Computed values

We ran r²SCAN on Zn12ZrTi23O60 (Cm) and found that its E_f is -2.8 eV atom⁻¹.
We ran r²SCAN on a neutral O vacancy in BiMgO3 (R3) (O-rich) and found that its formation energy E_f is 1.8 eV.
When La3ThN4 (Pm-3m, no. 221) is calculated with r²SCAN, the magnetization M is 0.0 μ_B/atom.
When Re2RhPt8 (C2/m, no. 12) is calculated with r²SCAN, the E_f is -0.1 eV atom⁻¹.
When Ba2CoO4 (Pnma, no. 62) is calculated with HSE06, the atomic volume is 17 A^3/atom. In the lab, it shows a volume of 16.52 Å³/atom (diffraction).
We ran r²SCAN on Ba4PtTi3O12 (P3m1) and found that its bulk elastic modulus is 141 GPa.
When Cu3ScSe3 (R-3, no. 148) is calculated with HSE06, the theoretical minimum direct energy gap is 1.83 eV and the theoretical band gap with SOC is 1.56 eV.
When Mn3Co2 (R-3m, no. 166) is calculated with r²SCAN, the rigidity modulus is 79 GPa and the Young's modulus E is 196 GPa.
When the (0001) face of trigonal zirconium molybdate (P-31c, no. 163) is calculated with r2SCAN+rVV10, the electron affinity Eea calculated with a semilocal XC functional is 5.62 eV and the semilocal ionization energy is 9.12 eV.
We ran r2SCAN+rVV10 on a neutral Al vacancy in AgMg2AlTe4 (I-42m, no. 121) (Al-rich conditions) and found that its formation energy E_f is 3.8 eV.
We ran r²SCAN on the (101) face of Ba2AgInO4 (P4/mmm, no. 123) (remark: may be polar) and found that its surface energy per unit area is 0.8 J/m^2.
When ScZrSn (P63/mmc) is calculated with r²SCAN (remark: the magnetic order is undecided), the largest site-resolved magnetic moment is 0.29 μ_B, the magnetization is 0.11 T, the abs(P(EF)) is 28 % and the energy gain of the FM state over the most stable alternative spin configuration is 1 meV per magnetic atom.
When Ag3SnTe3 (P2_1/c, no. 14) is calculated with r²SCAN, the magnetization M is 0.0 μ_B/atom.
We ran r²SCAN on RuBe3Cd4Sn8P16 (I-4, no. 82) and found that its magnetization M is 0.0 μ_B/atom.
We ran r²SCAN on Hf4AlC2 (Cmcm) and found that its E_f is -0.7 eV atom⁻¹.
We ran the study of doping limits (r2SCAN+rVV10, against HSE06's band edges) on AgCd2AlTe4 (I-42m) and found that its n-type Fermi-level limit below EC is 0.66 eV and its p-type doping limit above the VBM is 0.37 eV.
When Cu incorporated on the Mg sublattice in MgO (magnesia) is calculated with the study of a defect (r2SCAN, against HSE06's band edges), the defect formation enthalpy at mid-gap EF under the growth conditions most favourable to the defect is 0.66 eV.
When Be35TcO36 (P3m1, no. 156) is calculated with r²SCAN, the magnetization M is 0.1 μ_B/atom.
When BiSb3Te6 (R-3m, no. 166) is calculated with r2SCAN+D4, the bulk elastic modulus is 28 GPa. Experimentally, Bi0.5Sb1.5Te3 (alloy, R-3m) has a bulk modulus of 43.7 GPa (initial sample before powdering, 4 mass% excess Te, ultrasonic).
When LiHf3N4 (I4/mmm) is calculated with r²SCAN, the magnetization M is 0.0 μ_B/atom.
We ran r²SCAN on the (010) face of Ba3WN4 (Pbca, no. 61) and found that its surface energy per unit area is 0.7 J/m^2.
When TlPb15Se16 (Im-3m) is calculated with r2SCAN+rVV10, the density ρ is 8.24 g/cc, the decomposition energy ΔEd (compound minus competing phases) is 7 meV per atom, the energy of cohesion is 3.52 eV atom⁻¹ and the DOS(EF) is 0.16 per eV per atom.
When β-tantalum oxynitride is calculated with evGW0, the theoretical band-gap energy is 3.2 eV. Experimentally, it has a band gap of 2.4 eV (powder, metal-loaded photocatalyst).
We ran PBEsol on HfTi3N2 (Amm2) and found that its atomic volume is 13 A^3/atom.